Simulation summary

With r2SCAN+D3(BJ), we obtain for triclinic C5H3ClN2O2 (space group #1) (at 4 GPa) a unit-cell edge length a of 3.406 Å, a b of 5.564 Å, a unit-cell edge length c of 6.739 Å, a volumetric mass density of 2.123 g/cm3, an average nearest-neighbor distance ⟨dNN⟩ of 1.223 Å and a minimum first-shell coordination distance d_min of H of 1.077 Å. In experiments on C5H3ClN2O2 (P1), a = 3.76, b = 5.864, c = 7.019 Å (single crystal, 100 K, single-crystal X-ray diffraction, on the paper's own axes).
With DFT (LDA), we obtain for LiHTe (space group Ama2) (remark: without LO-TO splitting) a highest optical phonon frequency at Γ of 1939 cm^-1.
Calculations on tetragonal NaMnSb (sodium manganese antimonide) (space group #129) (-1.5% uniaxial strain along [100], other dimensions held) with DFT (LDA) yield a magnetic moment per atom of 0.0 μB/atom.
With rev-vdW-DF2, we obtain for Ti3TaSe6Te2 (space group P2/m) (on the lattice of Hf3TaSe6Te2) a calculated band-gap energy of 0.0 eV.